First-principles data

Task: estimate the PBEsol result for TiAl3-type TaPd3.
Answer: length of lattice vector a 3.875 Å and lattice parameter c 7.956 Å
When it is measured, a = 3.88, c = 7.978 Å (D022).

Task: estimate the r²SCANh result for pyrite-type RhSe2.
Answer: length of lattice vector a 6.044 Å
Experimentally, it has a = 6.002 Å (pyrite, 66.7 at.% Se, X-ray powder diffraction).

Q: What does r²SCAN+rVV10 give for Ba2HgS5 (space group Pnma)?
A: The length of lattice vector a is 12.203 Å, the cell parameter along the b axis is 8.611 Å and the lattice parameter c is 8.334 Å.
In experiments on it, a = 12.19, b = 8.677, c = 8.371 Å (293 K, diffraction, on the paper's own axes).

Task: estimate the LDA result for tetragonal CsAuBr3 perovskite (space group I4/mmm).
Answer: length of lattice vector a 7.486 Å and lattice parameter c 10.931 Å
In the lab, CsAuBr3 (I4/mmm) shows a = 7.787 Å (tetragonal distorted perovskite, single crystal, 298 K, single-crystal X-ray diffraction).